Calculated properties

- CaCu₂C₂ (Fddd): MACE-MPA-0 (machine-learned potential) (remark: without LO-TO splitting) highest Γ-point phonon frequency 542 cm⁻¹
- ordered In₀.₂₅Ga₀.₇₅As (Pmm2): PBEsol (remark: without LO-TO splitting) highest Γ-point phonon frequency 260 cm⁻¹
- Hg₂Ag₃ (C2/m), lattice fixed to that of Au₂Ag₃: PBEsol (remark: without LO-TO splitting) highest Γ-point phonon frequency 165 cm⁻¹
- wakefieldite (YVO₄), shear strain of +1.5% between the [001] and [100] directions: PBEsol (remark: without LO-TO splitting) highest Γ-point phonon frequency 901 cm⁻¹; vs expt.: unstrained YVO4 (I41/amd): highest zone-centre phonon 890 cm⁻¹ (spontaneous Raman)
- SiSe₂ (Ibam): r2SCAN (remark: without LO-TO splitting) highest Γ-point phonon frequency 491 cm⁻¹; vs expt.: SiSe2 (bulk chain structure of edge-sharing tetrahedra, Ibam): highest zone-centre phonon 515 cm⁻¹ (Raman)
- Cd₄SnS₃Se₂ (Imm2): PBEsol (remark: without LO-TO splitting) highest Γ-point phonon frequency 231 cm⁻¹
- Au₂As (Fm3̄m): PBEsol (remark: without LO-TO splitting) highest Γ-point phonon frequency 119 cm⁻¹
- PbSi₄C₅ (Imm2): PET-OMat-S (machine-learned potential) (remark: without LO-TO splitting) highest Γ-point phonon frequency 912 cm⁻¹
- HfPtS₂Se₂ (P3̄m1): rVV10 (remark: without LO-TO splitting) highest Γ-point phonon frequency 304 cm⁻¹
- Y₂Co₂RhGe (C2/m): r2SCAN (remark: without LO-TO splitting) highest Γ-point phonon frequency 281 cm⁻¹
- CuAl2-type In2Cu (I4/mcm), +3% shear strain between [001] and [100]: r2SCAN (remark: without LO-TO splitting) highest Γ-point phonon frequency 166 cm⁻¹
- Cu₂CdSnSTe₃ (Cm), 1 GPa: MACE-MPA-0 (machine-learned potential) (remark: without LO-TO splitting) highest Γ-point phonon frequency 275 cm⁻¹